r²SCAN predicts that TaP (space group P-62m) has a formation energy from the elements of -0.4 eV atom⁻¹. PBE gives LiNbO3 (lithium niobate) (space group C2/m) (remark: doubtful: it includes the strain energy of another functional's geometry) a formation energy from the elements of -2.5 eV atom⁻¹. Experimentally, LiNbO3 (rhombohedral, R3c) has a formation enthalpy of -1342 kJ/mol (powder, 298 K, oxide melt solution calorimetry with thermochemical cycle). PBE gives a 2D sheet of Cd2ISb a formation energy from the elements of -0.2 eV atom⁻¹. SevenNet-0 (machine-learned potential) predicts that AsCrNi (space group P-62m) has a formation energy from the elements of -0.3 eV atom⁻¹.